First-principles data

Formula & Space group & System & Method & Remark & Result & experimental value \\
\hline
ZrNbMo$_{2}$S$_{8}$ & P$\bar{6}$m2 & - & r2SCAN+D3(BJ) & - & a 3.305 angstrom; length of lattice vector c 24.50 angstrom; density ρ 4.534 g/cm3; average nearest-neighbor distance 2.461 angstrom & - \\
Si$_{9}$C$_{7}$ & R3m & external pressure of 2 GPa & vdW-DF2 & doubtful & DOS near E$_{F}$ (about ±0.4 eV) 0.220 states/eV per atom & - \\
ZnMoO$_{4}$ & I4$_{1}$/a & - & DFT-PBEsol & without LO-TO splitting & maximum zone-center phonon frequency (no LO-TO splitting) 850 1/cm & ZnMoO4 (P2/c): highest zone-centre phonon = 878 cm⁻¹ (powder, FT-Raman) \\
Cu2MnGeS4 & I-42m & +2% biaxial strain in the (001) plane, other dimensions held & DFT-r2SCAN & - & maximum atom-resolved spin moment 4.365 Bohr magnetons; median energy of optical transitions 4.753 eV; strain energy per atom 7.241 meV per atom; ⟨σ$_{∥}$⟩ (tension positive) 3.196 GPa & unstrained Cu2MnGeS4 (Pmn21): ordered moment = 4.3 μB (for Mn, neutron diffraction) \\
HfTaAg & P4/nmm & - & DFT-HSE06 & - & DOS near E$_{F}$ (about ±0.2 eV) 0.619 states/eV per atom & - \\
Y$_{3}$Ni$_{4}$Si$_{4}$ & Immm & - & MACE-MPA-0 (machine-learned potential) & - & lowest optical phonon frequency at Γ (imaginary shown as negative) 80.66 1/cm & - \\
ordered BaTe$_{0.75}$S$_{0.25}$ & Pm$\bar{3}$m & - & DFT-r2SCAN & - & E$_{f}$ -2.14 eV atom⁻¹ & - \\
Fe$_{3}$Rh & Fm$\bar{3}$m & - & DFT-PBEsol & - & Debye temperature from elastic wave velocities 454.0 K & - \\